Computed values

According to DFT-PBE, CsCl-type MgPd [Pm-3m] has a mean atomic volume of 16.2 A^3/atom. Experimentally, it has a volume of 15.78 Å³/atom (diffraction).

According to DFT-PBE, Bi4Ti3O12 [C2/m] (under 4 GPa) has a mean atomic volume of 12.8 A^3/atom. In the lab, Bi4Ti3O12 (Fmmm) at ambient pressure shows a volume of 12.97 Å³/atom (diffraction).

According to GFN1-xTB (tight binding), TiO2 [P3121] has a mean atomic volume of 17.0 A^3/atom. As measured, TiO2 (P42/mnm) has a volume of 10.39 Å³/atom (300 K, diffraction).

At the DFT-PBEsol level, ordered Mg0.5Zn0.5CoF5 [C2] shows a mean atomic volume of 12.1 A^3/atom.

At the DFT-PBEsol level, K5AgS3 [P-62m] shows a mean atomic volume of 32.0 A^3/atom.

At the DFT-PBE level, Si2CGe [P-4m2] (-1% isotropic strain within the (001) plane) shows a mean atomic volume of 15.1 A^3/atom.

According to DFT-PBE, InP3O9 [Cc] (+0.8% isotropic strain within the (001) plane) has a mean atomic volume of 14.1 A^3/atom. Experimentally, unstrained InP3O9 (Cc) has a volume of 13.12 Å³/atom (diffraction).

At the MACE-MPA-0+D3(BJ) (machine-learned potential) level, Na2CaZrO4 [P-1] shows a mean atomic volume of 13.0 A^3/atom.

According to DFT-PBE, AgPd2Au [Cmmm] has a mean atomic volume of 16.7 A^3/atom.

According to DFT-PBEsol, Ni3Au [Imm2] (+1.5% isotropic strain within the (010) plane) has a mean atomic volume of 12.4 A^3/atom.

At the DFT-PBE level, TaNbO5 [Pm] (under 8 GPa) shows a mean atomic volume of 13.5 A^3/atom.

At the DFT-PBE level, Ni2PdSn [Fm-3m] shows a mean atomic volume of 14.3 A^3/atom.

According to PET-OMAD-S (machine-learned potential), MgO [P63/mmc] has a mean atomic volume of 17.8 A^3/atom. Measurements on MgO (Fm-3m) find a volume of 9.31 Å³/atom (296 K, diffraction).

According to CHGNet 0.3.0+D3(BJ) (machine-learned potential), BiSbTe3 [R3m] (-1.5% biaxial strain in the (0001) plane) has a mean atomic volume of 32.3 A^3/atom.

At the MACE-MPA-0 (machine-learned potential) level, NbPtSi [F-43m] shows a mean atomic volume of 17.8 A^3/atom. When NbPtSi (Pnma) is measured, the volume is 15.00 Å³/atom (diffraction).

At the DFT-PBEsol level, ordered MnS0.5Te0.25Se0.25 [P-6m2] (remark: not the ground state; doubtful) shows a mean atomic volume of 17.1 A^3/atom.